Computed values

- trigonal In2PAs (P3m1): LAK calculated width of the largest electronic gap close to E_F 0.922 eV, calculated gap between the highest occupied and lowest unoccupied levels 0.922 eV
- monoclinic Fe2TeSO8F2 (C2): r²SCAN+rVV10 calculated width of the largest electronic gap close to E_F 2.058 eV, calculated gap between the highest occupied and lowest unoccupied levels 2.058 eV
- trigonal MgZn2O3 (P3m1): HSE06@PBE calculated width of the largest electronic gap close to E_F 2.996 eV, calculated gap between the highest occupied and lowest unoccupied levels 2.996 eV [expt.: MgZn2O3 (alloy, P63mc): band gap 3.99 eV (film, optical transmission)]
- orthorhombic ScTaO4 (Cmmm), under -3% of biaxial strain in the (100) plane ({110} on the underlying tetragonal axes): rSCAN calculated width of the largest electronic gap close to E_F 2.938 eV, calculated gap between the highest occupied and lowest unoccupied levels 2.938 eV
- cubic LiLu4AlSe8 (F-43m): PBE0@PBE calculated width of the largest electronic gap close to E_F 2.153 eV, calculated gap between the highest occupied and lowest unoccupied levels 2.153 eV
- ε-GaSe: LDA calculated width of the largest electronic gap close to E_F 0.728 eV, calculated gap between the highest occupied and lowest unoccupied levels 0.728 eV [expt.: band gap 2.1 eV (layered bulk, photoluminescence)]
- tetragonal Al2PSb (P-4m2), Si replacing Al (Si_Al), 1 in 16: PW91 calculated width of the largest electronic gap close to E_F 0.515 eV, calculated gap between the highest occupied and lowest unoccupied levels 0.000 eV
- monoclinic ZrTi3O8 (Pm): r²SCAN+rVV10 calculated width of the largest electronic gap close to E_F 3.375 eV, calculated gap between the highest occupied and lowest unoccupied levels 3.375 eV
- orthorhombic SiGe (Imm2), under -1.2% of biaxial strain in the (110) plane: mBJ calculated width of the largest electronic gap close to E_F 1.092 eV, calculated gap between the highest occupied and lowest unoccupied levels 1.092 eV [expt.: Si0.5Ge0.5 (alloy, amorphous): optical gap 1.43 eV (film, hydrogenated a-Si,Ge:H, about 50 at.% Ge, magnetron sputtered, Tauc plot)]
- trigonal GeSi2 (P3m1): PBE calculated width of the largest electronic gap close to E_F 0.213 eV, calculated gap between the highest occupied and lowest unoccupied levels 0.213 eV
- trigonal Cs3P2Cl9 (P-3m1): HSE06 calculated width of the largest electronic gap close to E_F 2.926 eV, calculated gap between the highest occupied and lowest unoccupied levels 2.926 eV
- rhombohedral Y2ScInN4 (R3m), under -3.6% of biaxial strain in the (0001) plane: PBEsol calculated width of the largest electronic gap close to E_F 0.436 eV, calculated gap between the highest occupied and lowest unoccupied levels 0.436 eV